- orthorhombic Al₃As₂Sb in Pmn2₁: GGA-PBEsol cell volume per atom 25 A^3/atom
- Mg2Rh in C2/m: HISS cell volume per atom 17 A^3/atom
- open-framework Si (Si24): GFN1-xTB (tight binding) cell volume per atom 24 A^3/atom [experimental value: Si (Fd-3m): volume = 20.02 Å³/atom (diffraction)]
- WMoSn in I4/mmm, +1% biaxial strain in the (001) plane: r²SCAN cell volume per atom 19 A^3/atom
- cadmoselite (CdSe): PET-OMat-S (machine-learned potential) cell volume per atom 30 A^3/atom [experimental value: volume = 28.05 Å³/atom (diffraction)]
- monoclinic Cd₃ZnS₃Se in Pm: DFT-LDA cell volume per atom 23 A^3/atom
- tetragonal Al₂PSb in P4̄m2, ε_biax = +2% in the (110) plane: MACE-MPA-0 (machine-learned potential) cell volume per atom 25 A^3/atom
- Ta3Nb2Rh in P4/mmm: GGA-PBEsol cell volume per atom 17 A^3/atom
- rhombohedral InAl₃N₄ in R3m: r²SCAN cell volume per atom 12 A^3/atom
- tetragonal Rb₂NaIrCl₆ in I4/m: HSE cell volume per atom 27 A^3/atom
- tetragonal Mg₂HgCd₂S₅ in I4̄m2, at 1.5 GPa: MS-PBEl cell volume per atom 24 A^3/atom
- orthorhombic BaAg₂GeSi in Fmm2: GGA-PBEsol cell volume per atom 21 A^3/atom